DFT results

compound, symmetry, case, lab value, theory, remark, result
rosiaite (lead metaantimonate), -, at 5 GPa, PbSb2O6 (P-31m) at ambient pressure: volume = 14.54 Å³/atom (diffraction), PET-OMAD-S (machine-learned potential), -, V/N 14 Å3/atom
Ir2 Pu1 Si2, P4/nmm, +1.5% uniaxial strain along [110], -, r²SCAN, not the ground state, mean density of states in a window of roughly ±0.2 eV centred on E_F 0.735 states/eV per atom; spin polarisation near the Fermi level 34.64 %; maximum local spin moment 4.834 μB; strain energy E_s 2.298 meV/atom; axial stress under uniaxial loading (tensile positive) 2.765 GPa
Al1 Ga1 Ta4, Cmmm, -, -, OFR2, -, optical reflectance for 589 nm light 53.15 %; n(589 nm) 3.622; k at 589 nm 3.092; n(193 nm) 1.741; k at 193 nm 2.413
Al1 Cr1 Ga2 Rh4, P4/mmm, at 3 GPa, -, GGA-PBEsol, -, volumetric strain -1.338 %